DFT results

With r2SCAN, we obtain for the (010) surface of HfZr2TiN4 [C2/m] (6.3 Å film) a work function φ of 3.1 eV. With HSE06, we obtain for Mg$_{Zn}$ (site 2 of 2) in Zn$_{3}$Sn$_{2}$O$_{7}$ [#36] (1 in 12) a calculated widest band gap in the vicinity of the Fermi level of 3.098 eV and a calculated energy separation between the highest filled and lowest empty states of 3.098 eV. Calculations on Hf substituting for Zr in ZrIrPtZn [I-4m2] (1 in 8) with BEEF-vdW yield a density of states N(E) averaged over approximately E$_{F}$ ± 0.4 eV of 0.331 states/eV per atom. Calculations on In substituting for Sc in Y4ScS4 [I4/m] (1 in 4) with BEEF-vdW (remark: doubtful: it includes the strain energy of another functional's geometry) yield a ΔE$_{sub}$ of 1.9 eV. Calculations on a neutral S vacancy in LaYPS [R3m] (52-atom cell) with r2SCAN yield a density of states N(E) averaged over approximately E$_{F}$ ± 0.4 eV of 0.347 states/eV per atom. With r2SCAN, we obtain for Cl$_{F}$ (site 1 of 3) in NiBF$_{5}$ [#15] (1 in 20) (remark: not the ground state) a ΔE$_{sub}$ of 2.1 eV. With PBEsol, we obtain for Sb$_{Se}$ in a sheet of CrSeBr (1 in 12) (remark: doubtful: the moment doesn't fit the electron count, so bands are partly filled on this k-mesh) a net μ$_{spin}$ per cell of 35.22 μB and a maximum local spin moment of 2.895 μB. With optB88-vdW, we obtain for Ti$_{Nb}$ in ordered Ta$_{2.5}$Nb$_{0.5}$Rh [#115] (1 in 4) (remark: doubtful: it includes the strain energy of another functional's geometry) a ΔE$_{sub}$ of -0.4 eV. Calculations on ordered ScTiCu$_{4}$In$_{0.5}$Ga$_{1.5}$ [#139] with PBEsol yield a density of 7.206 g/cm^3, a mean nearest-neighbour distance of 2.630 angstrom, an a-axis length of 6.296 angstrom, a unit cell dimension c of 11.84 angstrom, a mean bond length at the In site for 14-fold coordination of 2.883 angstrom and a mean bond length at the Ga site for 14-fold coordination of 2.835 angstrom. Calculations on the (001) surface of Mn2Ge [I4/mmm] (18.4 Å film) with LDA yield a work function φ of 4.6 eV. With r2SCAN, we obtain for a (001)-oriented surface of Zr$_{6}$N$_{2}$O [#58] (19.5 Å film) a mean nearest-neighbour distance of 2.230 angstrom, a film thickness measured between the outermost atomic centers of 17.99 angstrom and a smallest interatomic separation of 2.070 angstrom. Calculations on B$_{5}$P$_{2}$AsSb$_{2}$ [#1] with r2SCAN yield a conduction-band effective mass of 0.29 mₑ. Calculations on Pd$_{Rh}$ (site 2 of 5) in MoFeRh$_{14}$ [#123] (1 in 28) with r2SCAN (remark: doubtful) yield a ΔE$_{sub}$ of 0.0 eV. Calculations on BaPbCu$_{4}$O$_{4}$ [#119] with SG4 yield a cell volume per atom of 15 Å3/atom. With r2SCAN+SOC, we obtain for CaMgIn [P-62m] (remark: doubtful) a density of states N(E) averaged over approximately E$_{F}$ ± 0.2 eV of 0.517 states/eV per atom. With r2SCAN, we obtain for the (010) surface of La2In [Pnma] (5.5 Å film) a work function φ of 2.9 eV. With PBEsol, we obtain for Si$_{Al}$ (site 3 of 3) in Au$_{8}$Al$_{3}$ [#167] (1 in 12) a ΔE$_{sub}$ of 1.4 eV. With HSE06, we obtain for a (100)-oriented surface of Cu$_{2}$GeS$_{3}$ [#44] (9.4 Å film) a calculated E$_{g}$ (direct) of 1.018 eV. In the lab, bulk Cu2GeS3 (Cc) shows a band gap of 1.59 eV (exciton photoluminescence). With HSE06, we obtain for a neutral Pt vacancy in Pt2AuCu9 [P4/mmm] (48-atom cell) a density of states N(E) averaged over approximately E$_{F}$ ± 0.4 eV of 0.209 states/eV per atom. With PBEsol, we obtain for a film, in (100) orientation, of Pt$_{3}$Ni (about 8 Å thick, with V for the outermost Ni) a magnetic moment per atom of 0.0 μB/atom. Calculations on a (001)-oriented surface of Sc$_{6}$Rh$_{5}$Ge [#71] (20.5 Å film) with HSE03 yield a work function φ of 3.8 eV. Calculations on Si$_{Sn}$ in ScZr$_{3}$Sn$_{2}$ [#115] (1 in 8) with HISS yield a density of states N(E) averaged over approximately E$_{F}$ ± 0.4 eV of 0.590 states/eV per atom. With r2SCAN+SOC, we obtain for neutral V$_{La}$ (15-fold site) in Mg$_{3}$La$_{4}$Co$_{2}$ [#10] (36-atom cell) a density of states N(E) averaged over approximately E$_{F}$ ± 0.4 eV of 0.843 states/eV per atom. With BEEF-vdW, we obtain for a (110)-oriented surface of NbRhCoGa [#216] (10.7 Å film) a density of states N(E) averaged over approximately E$_{F}$ ± 0.2 eV of 0.680 states/eV per atom, a near-E$_{F}$ spin polarization of 20.83 % and a maximum local spin moment of 1.202 μB. Calculations on neutral V$_{S}$ (next to 3 Cr and 1 Zn) in MnZnCr$_{4}$S$_{8}$ [#216] (28-atom cell) with HSE06 yield a calculated widest band gap in the vicinity of the Fermi level of 0.436 eV, a calculated energy separation between the highest filled and lowest empty states of 0.436 eV, a net μ$_{spin}$ per cell of 14 μB and a maximum local spin moment of 4.395 μB. Calculations on the (110) surface of Co4NiIn5 [P4/mmm] (4.4 Å film) with PBEsol yield a magnetic moment per atom of 0.6 μB/atom. Calculations on neutral V$_{Ti}$ (3-fold site) in Ti$_{3}$PtC$_{2}$ [#194] (48-atom cell, from the pure elements) with HSE06 (remark: doubtful: it includes the strain energy of another functional's geometry) yield a ΔE$_{f}$ of 5.4 eV. Calculations on Hg substituting for Al in Ga3AlPAs3 [Pmm2] (1 in 4) with PBEsol yield a calculated widest band gap in the vicinity of the Fermi level of 0.735 eV and a calculated energy separation between the highest filled and lowest empty states of 0.000 eV. Calculations on neutral Sn$_{i}$ in ordered Sn$_{0.125}$Ge$_{0.8125}$Si$_{0.0625}$ [#8] (32-atom cell) with r2SCAN (remark: doubtful: a label or description may not fit the structure that was computed) yield a density of states N(E) averaged over approximately E$_{F}$ ± 0.4 eV of 0.099 states/eV per atom. With HSE06, we obtain for InSn$_{2}$Sb$_{3}$ [#139] (remark: doubtful) a density of states N(E) averaged over approximately E$_{F}$ ± 0.4 eV of 0.446 states/eV per atom. With PBEsol, we obtain for TiIrCoAl [#99] a ΔH$_{f}$ of -0.7 eV per atom. With PET-MAD-S 1.6+D3(BJ) (machine-learned potential), we obtain for a (11$\bar{2}$0)-oriented surface of KClF$_{6}$ [#148] (11.2 Å film) a surface energy σ of 0.2 J m⁻².